Simulation summary

rhombohedral Y$_{2}$SrTiO$_{6}$ in R32, under 4 GPa pressure by PBEsol -> a-axis length 5.772 Å, c-axis lattice parameter 14.55 Å, density 4.857 g/cm^3, average nearest-neighbor distance ⟨d$_{NN}$⟩ 2.014 Å, shortest Y–neighbor distance in the first coordination shell 2.119 Å, maximum distance from Y to its first-shell neighbors 2.345 Å
hexagonal K$_{2}$HgAs in P6$_{3}$/mmc by PET-MAD-S 1.6 (machine-learned potential) -> single-crystal elastic constant C44 11.68 GPa
L10 titanium aluminide, -2% strain applied along the [100] axis by revTPSS -> average DOS within approximately ±0.2 eV of the Fermi level 0.860 states/eV per atom, average Fermi velocity 3.844 10⁵ m/s, strain energy per atom 4.303 meV/atom, uniaxial stress σ (positive in tension) -3.843 GPa
TaP in I41md by PBEsol -> mean atomic volume 15.5 Å³/atom
trigonal LaAlTe$_{3}$ in P3m1 by r2SCAN+D3(BJ) -> bulk modulus 26 GPa
monoclinic MnBi$_{2}$SnO$_{6}$ in Cm by HSE06 -> largest local magnetic moment (spin contribution) 4.046 Bohr magnetons
In2PSb in P-4m2 by SevenNet-l3i5 (machine-learned potential) (remark: without LO-TO splitting) -> ω$_{max}$(Γ) 303 1/cm
trigonal WMo$_{3}$S$_{7}$Se in P3m1 by PBEsol -> harmonic mean of the directional hole effective masses 0.935 m_e
rhombohedral cadmium germanium nitride in R3m, ε$_{biax}$ = +2% in the (0001) plane by PET-OMAD-S (machine-learned potential) -> strain energy per atom 6.564 meV/atom, average in-plane stress (tensile positive) 3.837 GPa
hexagonal La2O3 in P-3m1 by GW (G₀W₀@PBE) -> theoretical minimum direct energy gap 5.604 eV; vs experimental value: La2O3 (C-form, Ia-3): optical gap = 5.6 eV (film, onset of strong absorption, UV absorption edge)
hexagonal PbGe in P6$_{3}$/mmc, under 4.5 GPa pressure by PBEsol+SOC -> density of states at the Fermi energy 0.522 states/eV per atom
trigonal zinc germanium nitride in P3m1, in the ZnSiN$_{2}$ lattice by HSE03 -> theoretical minimum direct energy gap 0.691 eV; vs experimental value: unstrained ZnGeN2 (beta-NaFeO2-type orthorhombic, Pna21): band gap = 3.4 eV (powder, UV-vis diffuse reflectance)
Mg2CdZnS4 in Pm, +0.75% biaxial strain in the (010) plane by PET-OMAD-S (machine-learned potential) -> strain energy per atom 0.825 meV/atom, average in-plane stress (tensile positive) 0.762 GPa
orthorhombic NbV$_{3}$O$_{8}$ in C222 by PBEsol -> mean atomic volume 11.3 Å³/atom
orthorhombic ordered TiSi$_{0.5}$Ge$_{0.5}$ in Immm by PET-OMAD-S (machine-learned potential) -> formation energy per atom -0.57 eV per atom
rhombohedral InAlO$_{3}$ in R3m by PBE+D3(BJ) (remark: doubtful) -> harmonic mean of the directional hole effective masses 1.516 m_e
hexagonal ZrWN$_{2}$ in P$\bar{6}$ by PBE -> a-axis length 5.290 Å, c-axis lattice parameter 5.879 Å, density 10.60 g/cm^3, average nearest-neighbor distance ⟨d$_{NN}$⟩ 2.108 Å, shortest N–neighbor distance in the first coordination shell 2.014 Å, maximum distance from N to its first-shell neighbors 2.264 Å
zinc-blende SiGe in F-43m, -1.5% biaxial strain in the (001) plane by PET-OMAD-S (machine-learned potential) -> lowest Γ-point phonon frequency excluding acoustic modes (imaginary reported as negative) 408.9 1/cm
B2 MnAu in Pm-3m, +3% biaxial strain in the (111) plane, other dimensions held by PBEsol -> average DOS within approximately ±0.4 eV of the Fermi level 0.581 states/eV per atom, largest local magnetic moment (spin contribution) 3.922 Bohr magnetons; vs experimental value: unstrained MnAu (CsCl type, tetragonally distorted at room temperature, P4/mmm): ordered moment = 4.6 μB (for Mn, extrapolated to 0 K)
rhombohedral ordered CdS$_{0.5}$Te$_{0.5}$ in R3m by PET-OMat-S (machine-learned potential) -> bulk modulus 41 GPa
BiSbI6, sheet, -2% uniaxial strain along a shortest lattice vector by LDA (remark: doubtful) -> harmonic mean of the directional hole effective masses 1.176 m_e
HfAgGa2 in P4/mmm, +3% biaxial strain in the (001) plane by r2SCAN -> average Fermi velocity 7.479 10⁵ m/s, average in-plane stress (tensile positive) 4.464 GPa
trigonal PdPtSbNa in P3m1 by PBE -> mean atomic volume 21.3 Å³/atom
orthorhombic VCo$_{2}$NiSi$_{2}$ in Pmn2$_{1}$, under 6 GPa pressure by PBE -> mean atomic volume 11.4 Å³/atom
tetragonal Ruddlesden-Popper Sr$_{3}$Hf$_{2}$O$_{7}$, +1% strain applied along the [110] axis by SevenNet-l3i5 (machine-learned potential) -> mean atomic volume 15.0 Å³/atom
monoclinic Cs$_{2}$Mn$_{3}$O$_{4}$ in C2/c by PBE+U -> theoretical gap between occupied and unoccupied bands at the sampled k-points (may overestimate the band gap, reported as 0 below 0.1 eV) 1.60 eV
monoclinic HfMoS$_{4}$ in Pm, ε$_{biax}$ = -2% in the (001) plane by PBE+D3(BJ) -> a-axis length 5.716 Å, b 3.235 Å, c-axis lattice parameter 6.204 Å, density 6.114 g/cm^3, average nearest-neighbor distance ⟨d$_{NN}$⟩ 2.433 Å, shortest Hf–neighbor distance in the first coordination shell 2.487 Å
orthorhombic ordered W$_{0.5}$Mo$_{0.5}$ in Cmmm, ε$_{biax}$ = -3.6% in the (001) plane by LAK -> average DOS within approximately ±0.2 eV of the Fermi level 0.472 states/eV per atom, strain energy per atom 68.57 meV/atom, average in-plane stress (tensile positive) -19.96 GPa
Re₂SSe₃, two-dimensional structure by LDA -> average DOS within approximately ±0.2 eV of the Fermi level 0.270 states/eV per atom
orthorhombic Au$_{4}$In$_{3}$Sn in Pmm2, ε$_{biax}$ = +1.5% in the (010) plane by PBE -> maximum distance from Sn to its first-shell neighbors 3.221 Å
Pd3Nb2Se8 in Pbam by optB88-vdW -> mean atomic volume 23.4 Å³/atom
Cs2NaFeF6 in Fm-3m by PBE+U (remark: without LO-TO splitting) -> ω$_{max}$(Γ) 464 1/cm